{"formula": "ordered Ge0.75Sn0.25", "sg": "P3m1", "xc": "DFT (PBEsol)", "V/N [Å³/atom]": 27.0}
{"formula": "ordered Sr0.5Ba0.5HfO3", "sg": "P4/mmm", "xc": "SevenNet-l3i5 (machine-learned potential)", "V/N [Å³/atom]": 14.5}
{"formula": "ZrSi3O8", "sg": "Fmm2", "xc": "SevenNet-0 (machine-learned potential)", "V/N [Å³/atom]": 21.0}
{"formula": "ordered In0.25Ga0.25Al0.5N", "sg": "Cm", "xc": "PET-OMAD-S (machine-learned potential)", "V/N [Å³/atom]": 11.9}
{"formula": "beta-gallium(II) selenide", "xc": "PBE+D3(BJ)", "V/N [Å³/atom]": 24.7, "lab value": "volume 24.13 Å³/atom (diffraction)"}
{"formula": "Pt6GaPb", "sg": "P4/mmm", "case": "+1% biaxial strain in the (100) plane", "xc": "DFT (PBE)", "V/N [Å³/atom]": 16.6}
{"formula": "Hf2CN", "sg": "P4/mmm", "xc": "DFT (PBE)", "V/N [Å³/atom]": 12.1}
{"formula": "HfS2", "sg": "P63mc", "xc": "PBE+D3(BJ)", "remark": "doubtful", "V/N [Å³/atom]": 21.8}